Au6In4SnBi (space group C2/m) by PBE (remark: without LO-TO splitting) -> top zone-centre optical mode 138 cm^-1
InGeSbTe4 (space group I-4m2), at 8 GPa by PBEsol -> density of states N(E) averaged over approximately E$_{F}$ ± 0.2 eV 0.341 states/eV per atom
rutile TiO$_{2}$, -1.5% equibiaxial strain in (001) by Buckingham (force field) (remark: without LO-TO splitting) -> top zone-centre optical mode 915 cm^-1; vs measured: unstrained TiO2 (rutile, P42/mnm): highest zone-centre phonon 826 cm⁻¹ (single crystal, B2g mode)
ZrGeSi2O8 (space group I-4) by LDA (remark: doubtful: it includes the strain energy of another functional's geometry) -> ΔH$_{f}$ -2.95 eV per atom
Ni$_{3}$Co (space group R$\bar{3}$m) by LDA -> ΔH$_{f}$ 0.00 eV per atom
B$_{6}$N$_{5}$Sb (space group P$\bar{6}$m2) by LDA -> density of states N(E) averaged over approximately E$_{F}$ ± 0.4 eV 0.091 states/eV per atom
Si2As3PO14 (space group P1), +2% biaxial strain in the (001) plane, other dimensions held by PBEsol -> electron band mass 0.46 m_e
FeKSSe (space group Cc), biaxially strained by +3.6% in the (001) plane, cell otherwise fixed by MACE-MPA-0 (machine-learned potential) (remark: not the ground state) -> E(ε) − E(0) 6.662 meV atom⁻¹, mean in-plane normal stress in the tension-positive convention 0.959 GPa
Cu$_{3}$CdO$_{4}$ (space group Pm), biaxially strained by +3.6% in the (001) plane, cell otherwise fixed by PBEsol (remark: doubtful) -> E(ε) − E(0) 25.72 meV atom⁻¹
Ta$_{2}$HfCaO$_{8}$ (space group P2), uniaxially strained by -0.8% along [001] by PBE -> volume 12.7 Å3/atom
ordered In$_{0.2}$Ga$_{0.2}$Al$_{0.6}$As (space group R3m), -0.75% equibiaxial strain in (0001) by PET-MAD-S 1.6 (machine-learned potential) -> E(ε) − E(0) 1.278 meV atom⁻¹, mean in-plane normal stress in the tension-positive convention -1.125 GPa
hexagonal ReB$_{2}$ (space group P6$_{3}$/mmc), at 8 GPa by PET-OMat-S (machine-learned potential) -> volume 9.0 Å3/atom; vs measured: ReB2 (P63/mmc) at ambient pressure: volume 9.08 Å³/atom (diffraction)
HfC (space group P6$_{3}$mc) by PBEsol (remark: doubtful: the cell is unstable against strain in DFT) -> single-crystal elastic constant C11 106.0 GPa, single-crystal elastic constant C12 177.0 GPa, single-crystal elastic constant C13 38.93 GPa, single-crystal elastic constant C33 290.8 GPa, single-crystal elastic constant C44 90.12 GPa
hawleyite (CdS) by PW91 -> volume 25.8 Å3/atom; vs measured: volume 24.81 Å³/atom (diffraction)
TaCuO$_{3}$ (space group Cmcm) by PBE -> polycrystalline shear modulus in the Voigt-Reuss-Hill approximation 14.68 GPa, Hill-averaged Young's modulus 40.11 GPa, Poisson's ratio (Hill) 0.366
wurtzite AlN (space group P63mc), -0.8% biaxial strain in the (10-10) plane by PBEsol -> lowest zone-centre optic mode frequency (negative when imaginary) 235.1 cm^-1, average electronic part of the relative permittivity 4.543; vs measured: unstrained AlN (P63mc): electronic permittivity 4.6
Nb$_{2}$CSi (space group R$\bar{3}$m) by PBE -> ΔH$_{f}$ -0.45 eV per atom
NbP (space group P$\bar{6}$m2), biaxially strained by +1.5% in the (0001) plane, cell otherwise fixed by PET-MAD-S 1.6 (machine-learned potential) -> E(ε) − E(0) 7.939 meV atom⁻¹, mean in-plane normal stress in the tension-positive convention 5.166 GPa
Sn$_{4}$Si$_{4}$C$_{5}$Ge$_{3}$ (space group Pm) by r²SCAN -> lattice constant a 6.364 angstrom, b lattice parameter 3.532 angstrom, unit cell dimension c 12.09 angstrom, D$_{calc}$ 5.287 g/cc, mean nearest-neighbor separation 2.080 angstrom, conventional-cell β 90.01 degrees
SbNbCSn (space group P3m1), at 0.5 GPa by PBE (remark: doubtful) -> density of states N(E) averaged over approximately E$_{F}$ ± 0.2 eV 0.714 states/eV per atom
PdCo$_{6}$ (space group P$\bar{3}$m1), -1.5% equibiaxial strain in (0001) by MEAM (force field) -> volume 11.5 Å3/atom
ordered Mg$_{0.5}$Cd$_{0.5}$S$_{0.5}$Te$_{0.5}$ (space group P3m1), +3% equibiaxial strain in (0001) by PBE+D3(BJ) -> calculated lowest direct band-gap energy E$_{dir}$ 0.741 eV
ordered Ga$_{0.25}$Al$_{0.75}$N (space group P$\bar{4}$3m) by SCAN (remark: doubtful: the result may have an error that comes from the set-up or the analysis) -> electron band mass 0.35 m_e
Cr$_{4}$AlCuS$_{8}$ (space group F$\bar{4}$3m), -2% equibiaxial strain in (111) by PBE -> density of states N(E) averaged over approximately E$_{F}$ ± 0.4 eV 0.106 states/eV per atom, spin polarization near the Fermi level 29.28 %, largest on-site spin moment 2.975 μ_B; vs measured: unstrained Cr4AlCuS8 (F-43m): ordered moment 2.2 μB (for Cr, 2 K, powder neutron diffraction)
ordered Hf$_{0.6}$Zr$_{0.4}$S$_{0.6}$Se$_{1.4}$ (space group P3m1), -1.5% equibiaxial strain in (0001) by r²SCAN+D3(BJ) -> calculated band gap 0.33 eV
ordered Mg$_{0.5}$Zn$_{0.5}$O (space group Pmc2$_{1}$) by r²SCAN -> ΔH$_{f}$ -2.25 eV per atom
MgZnSe2 (space group R3m) by PBE -> electron band mass 0.13 m_e
AlGaInSb$_{3}$ (space group Cm) by PBEsol -> ΔH$_{f}$ -0.10 eV per atom
VN (space group P6$_{3}$/mmc), -2% equibiaxial strain in (0001) by LDA -> calculated band gap 0.00 eV; vs measured: unstrained VN (NaCl type, Fm-3m): band gap 0 eV (a metal, no gap)
Sn$_{3}$Si$_{4}$C$_{5}$Ge$_{2}$ (space group Cm) by MACE-MPA-0 (machine-learned potential) -> volume 15.7 Å3/atom
MoHfN$_{2}$ (space group P$\bar{6}$m2), -3% equibiaxial strain in (0001) by PBE -> lattice constant a 3.530 angstrom, unit cell dimension c 4.510 angstrom, D$_{calc}$ 10.32 g/cc, mean nearest-neighbor separation 2.038 angstrom, min. N–1NN distance 2.038 angstrom, maximum distance from N to its first-shell neighbors 2.255 angstrom
wurtzite Si$_{0.5}$Ge$_{0.5}$ (space group P6$_{3}$mc), uniaxially strained by -2.4% along [0001] by PBEsol (remark: doubtful: the gap is so narrow that the bands may be crossed or inverted) -> calculated lowest direct band-gap energy E$_{dir}$ 0.070 eV